HSE06 gives Ag₂CaGeS₂Se₂ in Fmm2, No. 42 a volume of 25.7 Å3/atom. HSE06 predicts that Ga₂LaLuNi₄ in P6̄m2, No. 187 has an elastic stiffness c33 of 126.3 GPa, an elastic stiffness c44 of 25.17 GPa, a ν_VRH of 0.330, a longitudinal acoustic velocity (polycrystalline average) of 4.136 km s⁻¹, a speed of sound (shear waves, polycrystal) of 2.086 km s⁻¹ and a θ_D from elastic constants of 271.5 K. PBEsol predicts that Hf4Zr2FeAs2 in Amm2 (-3% uniaxial strain along [010], other dimensions held) has a computed band gap of 0.00 eV. r2SCAN predicts that La2AgPtGa4Al8 in I4/mmm has a formation energy from the elements of -0.59 eV per atom. r2SCAN predicts that ordered Sn₀.₅Ge₀.₅Se in C2/m, No. 12 has a lattice constant a of 7.112 Å, a b of 4.108 Å, a lattice constant c of 7.148 Å, a density of 5.886 g/cm^3, a mean nearest-neighbor separation of 2.876 Å and an angle β between the conventional lattice vectors a and c of 109.3 °. r2SCAN gives AuFeNi₂ in R3̄m, No. 166 a lattice constant a of 2.710 Å, a lattice constant c of 24.58 Å, a density of 11.79 g/cm^3, a mean nearest-neighbor separation of 2.494 Å, a distance from gold to the closest atom in its first coordination shell of 2.710 Å and a maximum first-shell Au–neighbour separation r_max of 2.739 Å. r2SCAN predicts that GaNb₆Sn in Pm3̄, No. 200 has a density of 8.648 g/cm^3, a mean nearest-neighbor separation of 2.637 Å, a lattice constant a of 5.232 Å and a mean Sn-site bond distance (CN = 12) of 2.942 Å. PBEsol gives Co₅Ni₂Pd in R3m, No. 160 a volume of 11.1 Å3/atom. PBEsol predicts that O₆Sn₂Ti in P3̄1m, No. 162 (P-31m order with 33% unlike pairs) (remark: doubtful: a label or description may not fit the structure that was computed) has an energy relative to the P3̄1m ordering with 67% unlike pairs of -60.45 meV per atom. LDA gives InN₈Sc₆Y in C2/m, No. 12 a computed band gap of 0.33 eV. N12-SX predicts that tetragonal O₃W in P4/nmm, No. 129 (+0.75% shear strain between [001] and [100]) has a computed band gap of 1.99 eV. In the lab, unstrained O3W (phase not stated) shows a band gap of 2.7 eV (indirect, approximate). OFR2 predicts that RuSe2 in P42/mnm has a computed band gap of 0.00 eV. As measured, RuSe2 (Pa-3) has a band gap of 0.76 eV (single crystal, optical absorption). r2SCAN predicts that ordered Mg₀.₂Zn₀.₈Se₀.₄Te₀.₆ in R3m, No. 160 (+2% uniaxial strain along [11-20]) has an average lateral strain of -0.571 %. optPBE-vdW gives Ag₂CuFeO₈P₂ in P4̄, No. 81 (+1.5% uniaxial strain along [001]) a net spin moment of 0.31 μ_B/atom. AK13 gives BaNiO₂ in Cmcm, No. 63 (+0.8% biaxial strain in the (100) plane) (remark: doubtful) an electron effective mass of 2.10 m_e. HSE06 predicts that ordered Ta₀.₁Nb₀.₉ in P4/mmm, No. 123 (+2% biaxial strain in the (001) plane) (remark: doubtful: the k-mesh, or the interpolation on it, may be too coarse) has an electronic density of states near the Fermi level (within about 0.2 eV) of 1.226 states/eV per atom. MACE-MPA-0 (machine-learned potential) gives Al₂C₄Ti₃W₃ in P3m1, No. 156 a VRH shear modulus G of 154.7 GPa, an aggregate Young's modulus Y (VRH) of 386.8 GPa, an elastic stiffness c11 of 468.2 GPa, an elastic stiffness c12 of 160.5 GPa, an elastic stiffness c13 of 158.7 GPa and an elastic stiffness c33 of 431.6 GPa. PET-OMat-S (machine-learned potential) predicts that HfMo₂O₈Ta in C2/m, No. 12 has a volume of 12.4 Å3/atom. LDA predicts that NbPdTa in P4/nmm, No. 129 (-4.5% biaxial strain in the (001) plane, other dimensions held) has an electronic density of states near the Fermi level (within about 0.2 eV) of 0.675 states/eV per atom. PET-OMat-S (machine-learned potential) gives Ru5CoAl4 in P4/mmm a formation energy from the elements of -0.43 eV per atom. r2SCAN predicts that Ba₄FSbTe₂ in I4/mmm, No. 139 has a computed E_g^dir of 0.819 eV. MACE-MPA-0 (machine-learned potential) gives Co₂Fe₅Pd in I4̄m2, No. 119 a VRH shear modulus G of 74.16 GPa, an aggregate Young's modulus Y (VRH) of 195.7 GPa, a ν_VRH of 0.319, a longitudinal acoustic velocity (polycrystalline average) of 5.736 km s⁻¹, a speed of sound (shear waves, polycrystal) of 2.955 km s⁻¹ and a θ_D from elastic constants of 426.7 K. PBEsol gives FeAl in R-3m (remark: not the ground state) a computed band gap of 0.00 eV. In the lab, FeAl (Pm-3m) shows a band gap of 0 eV (metallic, no gap). WC gives AuNiPd₆ in P4/mmm, No. 123 (no spin) an electronic density of states near the Fermi level (within about 0.4 eV) of 1.806 states/eV per atom.